First-principles data

Cs2NdTbTe4 (P-3m1) was studied in HSE06 (remark: 4f levels left out), where its theoretical least direct gap equals 2.63 eV, its theoretical band gap with spin-orbit coupling equals 1.60 eV and its theoretical least direct gap with spin-orbit coupling equals 2.45 eV.

CsRbPdI4 (Pmmm) was studied in r2SCAN+rVV10, where its theoretical least direct gap equals 1.25 eV and its theoretical band gap with spin-orbit coupling equals 1.06 eV.

Within HSE06, Na2MgIrO4 (P2/m) is found to have a theoretical least direct gap of 1.27 eV.

RaZr(AsO4)2 (C2/m) was studied in r²SCAN, where its theoretical least direct gap equals 4.62 eV and its theoretical band gap with spin-orbit coupling equals 4.60 eV.

Within HSE06, Li2CdI4 (I-4) is found to have a theoretical least direct gap of 3.96 eV, a theoretical band gap with spin-orbit coupling of 3.61 eV and a theoretical least direct gap with spin-orbit coupling of 3.61 eV.

Within HSE06, BaAg2S2 (P-3m1) is found to have a theoretical least direct gap of 1.97 eV and a theoretical band gap with spin-orbit coupling of 1.96 eV.

spinel Li2ZnMn3O8 was studied in HSE06, where its theoretical least direct gap equals 3.62 eV.

SrAu2SiTe4 (I222) was studied in HSE06, where its theoretical least direct gap equals 0.47 eV, its theoretical band gap with spin-orbit coupling equals 0.45 eV and its theoretical least direct gap with spin-orbit coupling equals 0.45 eV.

Within HSE06, V3(PO4)2 (P21/c) is found to have a theoretical least direct gap of 3.32 eV.

KNaNbCl6 (P-31c) was studied in HSE06, where its theoretical least direct gap equals 1.61 eV.

MoO3-II (P21/m) was studied in HSE06, where its theoretical least direct gap equals 4.23 eV and its theoretical band gap with spin-orbit coupling equals 3.29 eV. In the lab, MoO3 (Pnma) shows a band gap of 2.9 eV. In the lab, MoO3 (orthorhombic alpha-MoO3, Pnma) shows a smallest direct gap of 3.2 eV (nanostructure, diffuse reflectance spectroscopy).

Within HSE06, Fe4(PO4)3(OH)3 (C2/c) is found to have a theoretical least direct gap of 3.70 eV.